Simulation summary

According to r2SCAN, TiCo2Al [P4/mmm] (-4.5% uniaxial strain along [001], other dimensions held) has a density of states within about 0.2 eV of the Fermi level of 0.286 states/eV per atom, a mean Fermi velocity of 4.402 10⁵ m/s, a spin polarisation near the Fermi level of 88.63 %, a largest spin moment on one atom of 0.801 μB, an energy relative to the unstrained cell of 24.37 meV/atom and a uniaxial stress, positive in tension of -15.27 GPa. Experimentally, unstrained TiCo2Al (Fm-3m) has an ordered moment of 0.35 μB (for Co).

At the PET-OMAD-S (machine-learned potential) level, tetragonal SnAs2Te4 [I-4m2, #119] shows a formation energy of 0.03 eV/atom.

At the PBE+D3 level, CsAu [Pm-3m] shows a volume of 38.9 Å³/atom. In the lab, it shows a volume of 38.60 Å³/atom (293 K, diffraction).

At the PET-MAD-S 1.6 (machine-learned potential) level, PdCo3GeSi3 [R3] (+2% biaxial strain in the (0001) plane, other dimensions held) shows an energy relative to the unstrained cell of 9.513 meV/atom and a mean in-plane stress, positive in tension of 6.078 GPa.

At the WC level, tetragonal BaSrNb2O6 [P4/mmm, #123] (pressurized to 5 GPa) shows a density of states within about 0.2 eV of the Fermi level of 0.250 states/eV per atom.

According to r2SCAN, tetragonal ordered Hf0.6Zr0.4N [I4/mmm, #139] (applied [100]–[001] shear of +6.75%) has a density of states within about 0.2 eV of the Fermi level of 0.286 states/eV per atom.

According to LAK, orthorhombic Rb2TaNbO6 [Pmm2, #25] has a mean electron effective mass of 0.59 m_e.

At the HSE06@PBE level, In3Al3P2As4 [Cm] (+1.6% biaxial strain in the (010) plane) shows a calculated smallest direct gap of 1.341 eV.

According to PBE, trigonal BaSrMg4Bi4 [P-3m1, #164] (under uniaxial strain of -1.2% in the [1-100] direction) (remark: doubtful) has a calculated band gap of 0.37 eV.

According to PBE, monoclinic ordered Sn0.375Ge0.625 [Pm, #6] has a density of states within about 0.2 eV of the Fermi level of 0.109 states/eV per atom.

According to GFN1-xTB (tight binding), rhombohedral Si2CGe [R3m, #160] ((0001)-plane biaxial strain: +1.6%, cell clamped out of plane) has a density of states within about 0.2 eV of the Fermi level of 0.088 states/eV per atom, an energy relative to the unstrained cell of 5.693 meV/atom and a mean in-plane stress, positive in tension of 3.376 GPa.

According to PBE, cubic Nb3MoN4 [Pm-3m, #221] has a longitudinal speed of sound in a polycrystal of 7.399 km/s, a transverse speed of sound in a polycrystal of 3.610 km/s and an elastic Debye temperature of 549.0 K.

At the LDA level, a two-dimensional (2D) nanosheet of YCI (uniaxially strained in-plane by +3%, normal to a shortest lattice vector) shows a density of states within about 0.2 eV of the Fermi level of 0.304 states/eV per atom, an energy relative to the unstrained cell of 4.352 meV/atom and a uniaxial stress, positive in tension of 1.990 N/m.

At the LDA level, monoclinic ordered PbSe0.125Te0.875 [C2/m, #12] (under uniaxial strain of +0.8% in the [010] direction) shows a mean electron effective mass of 0.12 m_e.

At the PBEsol level, cubic NiSe (nickel selenide) [F-43m, #216] shows a volume of 18.1 Å³/atom. As measured, NiSe (P63/mmc) has a volume of 15.55 Å³/atom (diffraction).

At the PBE+U level, triclinic La5Re3CoO16 [P-1, #2] shows a formation energy of -2.96 eV/atom.

At the Stillinger-Weber (force field) level, CdHgS2 [P-4m2] (-1% uniaxial strain along [110]) shows a lowest optical phonon at the zone centre (negative if imaginary) of 102.5 cm⁻¹.

According to PBEsol, MnFe3Pt2Pd2 [Pmmm] (+2.4% uniaxial strain along [100]) has a longest distance from Mn to its first shell of neighbours of 2.679 Å.

At the SCAN level, cubic W (tungsten) [Im-3m, #229] shows a bulk modulus of 329 GPa. In the lab, it shows a bulk modulus of 323.2 GPa (300 K).

According to LDA, tetragonal InTlSe2 [I4/mcm, #140] (cell parameters taken from InScSe2) has a mean distance to the nearest neighbour of 2.849 Å and a mean distance from the Tl site to its 4 nearest neighbours of 2.713 Å.

At the PBE+D3(BJ) level, SnPtS2Se2 [C2/m] shows a formation energy of -0.46 eV/atom.

At the r2SCAN level, Ta3Ge4Si2 [C222] (-1% uniaxial strain along [001]) shows a longest distance from Ta to its first shell of neighbours of 2.911 Å and a mean transverse strain of 0.186 %.

At the PET-MAD-S 1.6+D3(BJ) (machine-learned potential) level, MgSnO3 [Pm-3m] (at 10 GPa) shows a volume of 11.9 Å³/atom.

According to PBE, tetragonal MgTi2O4 [I4/mmm, #139] has a density of states within about 0.2 eV of the Fermi level of 0.399 states/eV per atom, a spin polarisation near the Fermi level of 94.61 % and a largest spin moment on one atom of 0.914 μB.